Calculated properties

crystal; space group; case; functional; remark; result; experiment
hcp Au; P63/mmc; +3.6% shear strain between [1-100] and [0001]; GGA-PBE; -; "average DOS within approximately ±0.2 eV of the Fermi level 0.310 states/eV per atom; average band velocity magnitude at EF 12.71 10⁵ m/s; strain energy per atom 1.865 meV/atom; shear stress τ 0.844 GPa"; -
LiAl; Fd-3m; on the lattice of LiIn; GGA-PBEsol; -; softest optical mode frequency at q = 0 (negative if unstable) 190.4 1/cm; -
α-quartz SiO2; P3221; +1.2% uniaxial strain along [0001]; non-SCC DFTB (tight binding); -; "strain energy per atom 0.391 meV/atom; uniaxial tensile stress (negative in compression) 0.829 GPa"; -
CuInSnO₄; No. 26; -; r2SCAN meta-GGA; doubtful; average DOS within approximately ±0.4 eV of the Fermi level 0.107 states/eV per atom; -
Hf₃TiO₈; No. 115; -; GGA-PBEsol; -; volume per atom 10.6 Å³ per atom; -
AgLi₂CuS₂; No. 187; under 8 GPa pressure; DFT-LDA; -; volume per atom 13.4 Å³ per atom; -
Ba₂AuSbS₄; No. 47; -; r2SCAN meta-GGA; -; average DOS within approximately ±0.2 eV of the Fermi level 0.205 states/eV per atom; -
Ni3Si; Pm-3m; -; GGA-PBE; -; softest optical mode frequency at q = 0 (negative if unstable) 208.1 1/cm; -
PbSi₄Ge₅; No. 119; -; r2SCAN meta-GGA; -; softest optical mode frequency at q = 0 (negative if unstable) 39.07 1/cm; -
NbWCP; No. 51; -; r2SCAN meta-GGA; -; formation energy -0.19 eV atom⁻¹; -
rocksalt AgCl; -; sheared by +1.5% between the [001] and [110] axes; GGA-PBE; -; theoretical energy band gap 0.90 eV; unstrained AgCl (Fm-3m): band gap = 3.25 eV
Co₄NiSi₁₀; No. 71; +1.6% biaxial strain parallel to (001); r2SCAN meta-GGA; doubtful; strain energy per atom 6.057 meV/atom; -
ZrTiN₂; No. 123; uniaxially strained by +1% along [001]; GGA-PBEsol; -; volume per atom 10.8 Å³ per atom; -
hcp Hf; -; -; MACE-MPA-0 (machine-learned potential); without LO-TO splitting; highest optical phonon frequency at Γ 69 1/cm; -
BaSrZnO3; Imm2; -; GGA-PBEsol; -; volume per atom 16.2 Å³ per atom; -
wurtzite ZnO; -; uniaxially strained by +2.4% along [0001]; DFT-LDA; -; "strain energy per atom 2.942 meV/atom; uniaxial tensile stress (negative in compression) 3.615 GPa"; -
In2PAs; P-4m2; +3% uniaxial strain along [001]; GFN1-xTB (tight binding); -; volume per atom 27.4 Å³ per atom; -
InAlPBr; No. 99; -; rev-vdW-DF2; -; "average DOS within approximately ±0.2 eV of the Fermi level 0.376 states/eV per atom; average band velocity magnitude at EF 4.554 10⁵ m/s"; -
TiS2; -; sheet; GGA-PBEsol; -; "mean nearest-neighbour (NN) spacing 2.405 Å; vertical distance between the top and bottom atoms 2.854 Å; lattice parameter a 3.353 Å; mean Ti-site bond distance (CN = 6) 2.405 Å"; -
Au₇Zn; No. 10; uniaxially strained by +0.75% along [010]; GGA-PBEsol; -; "lattice parameter a 4.901 Å; unit cell dimension b 2.942 Å; c lattice constant 9.452 Å; density 17.96 g cm⁻³; mean nearest-neighbour (NN) spacing 2.800 Å; shortest Zn nearest-neighbour distance 2.741 Å"; -
PdAl; No. 221; fixed PdCu cell; GGA-PBEsol; -; "average DOS within approximately ±0.2 eV of the Fermi level 0.301 states/eV per atom; average band velocity magnitude at EF 10.05 10⁵ m/s; polycrystalline shear modulus in the Voigt-Reuss-Hill approximation 72.79 GPa; VRH Young's modulus 198.4 GPa; elastic stiffness coefficient c11 287.2 GPa; elastic stiffness coefficient c12 219.2 GPa"; -
HfNi₂; No. 227; fixed HfZn₂ cell; GGA-PBEsol; -; softest optical mode frequency at q = 0 (negative if unstable) -36.67 1/cm; -
NbVNi; No. 38; -; GGA-PBE; -; volume per atom 14.1 Å³ per atom; -
NbSi2CGe2; P3m1; -; PET-MAD-S 1.6 (machine-learned potential); -; "elastic stiffness coefficient c11 106.4 GPa; elastic stiffness coefficient c12 108.7 GPa; elastic stiffness coefficient c13 124.1 GPa; elastic stiffness coefficient c33 243.9 GPa; elastic stiffness coefficient c44 -93.96 GPa"; -
PdTe2; P-3m1; -2% biaxial strain in the (0001) plane; GGA-PBE; -; volume per atom 24.7 Å³ per atom; unstrained PdTe2 (P-3m1): volume = 23.90 Å³/atom (113 K, diffraction)
Ga₇P₄As₃; No. 160; -; DFT-LDA; -; theoretical energy band gap 1.16 eV; -
Li₄MnF₇; No. 216; -; r2SCAN meta-GGA; doubtful; "average DOS within approximately ±0.4 eV of the Fermi level 0.223 states/eV per atom; spin polarization near the Fermi level 100 %"; -
CdZnIn4O8; F-43m; +1.5% uniaxial strain along [001]; GGA-PBEsol; -; volume per atom 13.6 Å³ per atom; -
PtPdGe₂; No. 31; uniaxially strained by -1% along [100]; AM05; -; average DOS within approximately ±0.2 eV of the Fermi level 0.273 states/eV per atom; -
K₂SrNiN₆O₁₂; No. 202; -; MACE-MPA-0 (machine-learned potential); -; volume per atom 13.9 Å³ per atom; volume = 13.18 Å³/atom (diffraction)
TaTiO₄; No. 65; -; GGA-PBE; -; "average DOS within approximately ±0.2 eV of the Fermi level 0.520 states/eV per atom; spin polarization near the Fermi level 58.95 %; maximum site-projected spin moment 0.509 Bohr magnetons"; -
LaYAl₂O₆; No. 164; -; GGA-PBEsol; -; harmonic mean of the directional hole effective masses 1.686 m₀; -